DFT results

The (10-10) surface plane of Nb2Ru in #164 (7.8 Å film) was studied in MS1, where its work function equals 3.9 eV. ZrTe3 in #11 was studied in r2SCAN+D3(BJ), where its volume equals 29 Å³/atom. When it is measured, the volume is 28.95 Å³/atom (293 K, diffraction). FeB in #63 was studied in hybrid DFT (HSE06), where its density of states within about 0.4 eV of the Fermi level equals 0.294 states/eV per atom, its spin polarisation near the Fermi level equals -9.50 % and its largest spin moment on one atom equals 2.884 μB. Experiment gives FeB (Pnma) an ordered moment of 1.1 μB (for Fe, 4 K, magnetisation). The point defect Si_Sn in SnSe5 in #12 (1 in 6) was studied in DFT (LDA) (remark: doubtful: it includes the strain energy of another functional's geometry), where its substitution energy equals 0.0 eV. The (100) surface of Y2Rh2Zn in C2/c (9.5 Å film) was studied in PET-OMat-S (machine-learned potential), where its surface energy equals 1.2 J/m2. MgZrRh in #129 was studied in DFT (r2SCAN), where its formation energy equals -0.6 eV/atom. The point defect Cd_Pd (next to 2 Mg, 4 Mn and 6 Pd) in MgMn2Pd5 in #12 (1 in 20) was studied in hybrid DFT (HSE06), where its density of states within about 0.4 eV of the Fermi level equals 0.257 states/eV per atom, its net spin moment of the cell equals 0.095 μB and its largest spin moment on one atom equals 4.440 μB. The (1 1 0) surface plane of Sc4FeGa3 in #123 (9.1 Å film) was studied in DFT (r2SCAN), where its density of states within about 0.2 eV of the Fermi level equals 0.600 states/eV per atom, its spin polarisation near the Fermi level equals 4.68 % and its largest spin moment on one atom equals 2.865 μB. Mn2Co2SiGe in P-6m2 was studied in DFT (r2SCAN), where its density of states within about 0.2 eV of the Fermi level equals 0.654 states/eV per atom, its spin polarisation near the Fermi level equals -17.33 % and its largest spin moment on one atom equals 3.123 μB. Within hybrid DFT (HSE06), the (010) surface of Ag5In2Sn2 in P-1 (10.2 Å film) (remark: doubtful: it includes the strain energy of another functional's geometry) is found to have a surface energy of 0.5 J/m2. Bi substituting for Ti in δ′-Ti2N in I41/amd (1 in 20) was studied in DFT (r2SCAN), where its density of states within about 0.4 eV of the Fermi level equals 0.545 states/eV per atom. The point defect Li_i^0 in Li2PdBr6 in #162 (27-atom cell) was studied in DFT (r2SCAN), where its net spin moment of the cell equals 1 μB and its largest spin moment on one atom equals 0.174 μB. The (0 0 1) surface plane of Fe2Pt in #141 (22.6 Å film) was studied in DFT-PBEsol, where its surface energy equals 2.2 J/m2. Within hybrid DFT (HSE06), Y6CuSe3S2 in #12 is found to have a calculated band gap of 0.0 eV. The point defect V_Cd^0 (site 2 of 4) in Cd5Hg3Te8 in #81 (32-atom cell) was studied in DFT (r2SCAN), where its mean outward shift of the defect site's first shell of neighbours equals -0.243 Å and its largest shift of a host atom equals 0.248 Å. Within hybrid DFT (HSE06), the (1 0 0) surface plane of BaZnO2 in #33 (12.6 Å film) is found to have an electron affinity of 0.7 eV.